CdLi₂I₄ (C2/m, no. 12)
functional: LC-ωPBE
B0: 16 GPa

Pd₂PtSc (P4/mmm, no. 123)
functional: MACE-MPA-0 (machine-learned potential)
B0: 154 GPa

Ba6S5 (C2/m)
functional: DFT-PBEsol
B0: 36 GPa

LaCuSb (I41md)
functional: MACE-MPA-0 (machine-learned potential)
B0: 67 GPa

AgBa₂LiAs₂ (P6̄m2, no. 187)
functional: DFT-PBEsol
B0: 46 GPa

ordered Cd₀.₂₅Mg₀.₇₅O (P4̄m2, no. 115)
functional: PET-OMat-S (machine-learned potential)
B0: 108 GPa

CdHgBeTe₃ (Imm2, no. 44)
functional: DFT-PBEsol
B0: 47 GPa

ordered BeZn₂STe₀.₅Se₁.₅ (C2, no. 5)
functional: SevenNet-l3i5+D3(BJ) (machine-learned potential)
B0: 72 GPa

zinc-blende ZnS (F-43m)
functional: PET-MAD-S 1.6 (machine-learned potential)
B0: 75 GPa
experiment: bulk modulus = 76.9 GPa (zincblende, experimental value quoted from literature)

AgIrLa₂ (R3m, no. 160)
functional: DFT-PBEsol
B0: 57 GPa

NbHf₃C₂N₂ (P6̄m2, no. 187)
functional: hybrid DFT (HSE06)
B0: 268 GPa

PtSe2Cl6 (P-1)
functional: PET-OMat-S+D3(BJ) (machine-learned potential)
B0: 11 GPa

Cd₂HgSSe₂ (P3m1, no. 156)
functional: PET-MAD-S 1.6 (machine-learned potential)
B0: 51 GPa

BaZrS3 (C2/m)
functional: PET-OMAD-S (machine-learned potential)
B0: 41 GPa

Sr2CuO2Cl (R-3m)
functional: DFT (LDA)
B0: 64 GPa

AlScYZn (F4̄3m, no. 216)
functional: DFT (LDA)
B0: 79 GPa

MgPO₃ (R3̄, no. 148)
functional: DFT-PBEsol
B0: 187 GPa

Y2NiAg (Amm2)
functional: DFT-PBEsol
B0: 78 GPa

GaYCaSi (Amm2, no. 38)
functional: DFT-PBEsol
B0: 65 GPa

ZnCu₂Au (I4/mmm, no. 139)
functional: DFT-PBEsol
B0: 155 GPa

LuScSe2 (R-3m)
functional: PET-MAD-S 1.6 (machine-learned potential)
B0: 86 GPa

AlZr₂Sc (P4/mmm, no. 123)
functional: BEEF-vdW
B0: 85 GPa

TlCsSe (C2/m, no. 12)
functional: PET-OMat-S (machine-learned potential)
B0: 12 GPa

ordered Cs₀.₅Na₀.₅ZnP (P3̄m1, no. 164)
functional: PET-OMat-S (machine-learned potential)
B0: 39 GPa

AuAg₃Pd₄ (R3̄m, no. 166)
functional: EAM (force field)
B0: 157 GPa

NiW₂ (Cmmm, no. 65)
functional: DFT-PBEsol
B0: 291 GPa

HfPtZnCu (I-4m2)
functional: PET-MAD-S 1.6 (machine-learned potential)
B0: 160 GPa

ordered MgS₀.₂₅Te₀.₇₅ (R3m, no. 160)
functional: PET-OMAD-S (machine-learned potential)
B0: 38 GPa

Rb₅CsCl₂Br₄ (C2/m, no. 12)
functional: MACE-MPA-0 (machine-learned potential)
B0: 12 GPa

magnesium germanium nitride (MgGeN₂) (I4̄2d, no. 122)
functional: DFT-PBEsol
B0: 155 GPa

cubic titanium disulfide
functional: DFT (LDA)
B0: 59 GPa
experiment: TiS2 (P-3m1): bulk modulus = 45.9 GPa

Al₄Se₃O₂ (C2/m, no. 12)
functional: DFT-PBEsol
B0: 78 GPa